First-principles data

Q: What does r²SCAN give for LiTiB [Cmcm, #63]?
A: The computed bandgap is 0.00 eV.

Q: What does GGA-PBEsol give for Al$_3$N$_2$As [P3m1, #156]?
A: The frequency of the lowest Γ-point optical mode (negative values denote imaginary frequencies) is 85.51 cm-1.

Q: What does r²SCAN give for 2H-SiC [P63mc] (+2.4% uniaxial strain along [1-100], other dimensions held)?
A: The average nearest-neighbor distance is 1.896 Å, the minimum first-shell coordination distance d$_{min}$ of Si is 1.896 Å and the maximum distance from Si to its first-shell neighbors is 1.912 Å.

Task: estimate the HSE result for TaRuCo [P63/mmc] (at 3 GPa).
Answer: electronic DOS in a window of about ±0.2 eV centered on the Fermi energy 0.366 states/eV per atom

Q: What does PET-MAD-S 1.6+D3(BJ) (machine-learned potential) give for InAl4P4N [R3m]?
A: The G$_{VRH}$ is 38.11 GPa, the Hill Young's modulus E$_H$ is 100.3 GPa, the elastic stiffness constant C$_{11}$ is 132.8 GPa, the elastic stiffness constant C$_{12}$ is 76.64 GPa, the elastic stiffness constant C$_{13}$ is 50.03 GPa and the elastic stiffness constant C$_{33}$ is 202.7 GPa.

Q: What does HSE give for KSeBiS [Cm, #8]?
A: The E$_{form}$ is -0.78 eV per atom.

Task: estimate the GGA-PBEsol result for rhombohedral NiPrO$_3$.
Answer: E$_{form}$ -2.26 eV per atom

Q: What does mBEEF give for rhombohedral barium titanate (+2% equibiaxial strain in (10$\bar{1}$0))?
A: The volume per atom is 13.6 Å³ per atom.
As measured, unstrained BaTiO3 (R3m) has a volume of 12.84 Å³/atom (diffraction).

Task: estimate the GGA-PBEsol result for Sr2AsBr [C2/m].
Answer: mean clamped-ion dielectric constant 6.062 and long-wavelength refractive index n$_∞$ averaged over polarisation directions 2.462

Q: What does PET-OMat-S (machine-learned potential) give for ZnFeZr$_2$ [P4/mmm, #123]?
A: The volume per atom is 17.4 Å³ per atom.

Q: What does GGA-PBEsol give for orthorhombic tridymite (SiO2) [C2221] (-1% biaxial strain in the (001) plane)?
A: The strain energy is 0.555 meV/atom and the mean in-plane stress σ$_∥$ (positive = tensile) is -0.587 GPa.

Task: estimate the TASK result for NbRb$_3$O$_4$ [I4/mmm, #139] (remark: doubtful).
Answer: electron effective mass m* 0.51 mₑ

Task: estimate the r²SCAN result for VTaSr$_3$O$_8$ [R3m, #160].
Answer: D$_{calc}$ 5.329 g cm⁻³, average nearest-neighbor distance 1.935 Å, a-axis lattice constant 5.786 Å, c lattice constant 20.08 Å and average distance from the Ta site to its 4 nearest neighbors 1.838 Å

Q: What does HSE give for BiSc$_2$KO$_6$ [R3, #146] (under 8 GPa pressure)?
A: The computed bandgap is 3.18 eV.

Q: What does HSE give for LaAg$_5$Ba$_2$Se$_5$S [Cm, #8] (-0.5% equibiaxial strain in (010))?
A: The computed bandgap is 2.03 eV.

Q: What does r²SCAN give for Na$_3$TeF [Pm$\bar{3}$m, #221] (uniaxially strained by +3.6% along [111])?
A: The a-axis lattice constant is 4.703 Å, the D$_{calc}$ is 3.446 g cm⁻³, the average nearest-neighbor distance is 2.536 Å, the minimum first-shell coordination distance d$_{min}$ of F is 2.351 Å, the maximum distance from F to its first-shell neighbors is 2.351 Å and the average lateral strain is -0.708 %.
When unstrained Na3TeF (Pm-3m) is measured, a = 4.703 Å (powder, X-ray diffraction).

Q: What does HSE give for AuMgRbS$_2$ [Cmme, #67]?
A: The a-axis lattice constant is 6.424 Å, the lattice parameter b is 13.97 Å, the c lattice constant is 5.890 Å, the D$_{calc}$ is 4.659 g cm⁻³ and the average nearest-neighbor distance is 2.574 Å.

Q: What does r²SCAN give for chalcopyrite zinc silicon nitride?
A: The computed smallest direct gap is 3.911 eV.

Task: estimate the r²SCAN result for Sb$_4$AlN$_5$ [R3m, #160] (same cell size and shape as In$_4$AlN$_5$) (remark: without LO-TO splitting).
Answer: highest phonon wavenumber at q = 0 (without LO–TO splitting) 701 cm-1

Q: What does HISS give for ZnCaO$_2$ [P3$_1$21, #152]?
A: The computed smallest direct gap is 4.911 eV, the directionally averaged hole effective mass (harmonic mean) is 3.009 mₑ, the G$_{VRH}$ is 23.40 GPa, the Hill Young's modulus E$_H$ is 65.83 GPa, the elastic stiffness constant C$_{11}$ is 163.1 GPa and the elastic stiffness constant C$_{12}$ is 134.4 GPa.

Q: What does r²SCAN give for Au$_2$InSb [Pm, #6] (remark: without LO-TO splitting)?
A: The highest phonon wavenumber at q = 0 (without LO–TO splitting) is 142 cm-1.

Q: What does PBEsol+U give for ordered Hf$_{0.5}$Zr$_{0.5}$IrAs [P$\bar{4}$m2, #115]?
A: The bulk modulus K is 174 GPa.

Task: estimate the r²SCAN result for In$_3$Se$_2$S$_2$ [C2/m, #12].
Answer: volume per atom 24.0 Å³ per atom

Task: estimate the HSE result for GaIn$_2$Ca$_3$ [Cmmm, #65].
Answer: bulk modulus K 36 GPa

Q: What does r²SCAN give for Sn$_2$AlAg$_3$Sr$_6$ [C2, #5]?
A: The E$_{form}$ is -0.40 eV per atom.

Task: estimate the PET-OMAD-S (machine-learned potential) result for NiAs-type cobalt monoantimonide.
Answer: G$_{VRH}$ 69.10 GPa, Hill Young's modulus E$_H$ 177.3 GPa, elastic stiffness constant C$_{11}$ 207.5 GPa, elastic stiffness constant C$_{12}$ 107.3 GPa, elastic stiffness constant C$_{13}$ 92.10 GPa and elastic stiffness constant C$_{33}$ 229.3 GPa

Task: estimate the PBEsol+D3(BJ) result for ordered Rb$_{0.5}$K$_{0.5}$LiSe [P4mm, #99] (+3% equibiaxial strain in (110)).
Answer: strain energy 8.327 meV/atom and mean in-plane stress σ$_∥$ (positive = tensile) 1.768 GPa

Task: estimate the B3LYP result for ordered Cs$_{0.5}$Na$_{0.5}$H [R3m, #160].
Answer: volume per atom 23.2 Å³ per atom

Q: What does HSE give for ReNiB2 [Amm2] (remark: without LO-TO splitting)?
A: The highest phonon wavenumber at q = 0 (without LO–TO splitting) is 697 cm-1.

Q: What does r²SCAN give for Ti2TaW2N5 [P3m1]?
A: The volume per atom is 10.1 Å³ per atom.

Task: estimate the r²SCAN result for FeSi-type cobalt monosilicide (uniaxially strained by +3% along [111]) (remark: without LO-TO splitting).
Answer: highest phonon wavenumber at q = 0 (without LO–TO splitting) 438 cm-1
Experiment gives unstrained CoSi (B20 cubic, P213) a highest zone-centre phonon of 423.4 cm⁻¹ (single crystal, 40 K, inelastic neutron scattering).

Q: What does r²SCAN give for In4AlPAs4 [R3m]?
A: The E$_{form}$ is -0.42 eV per atom.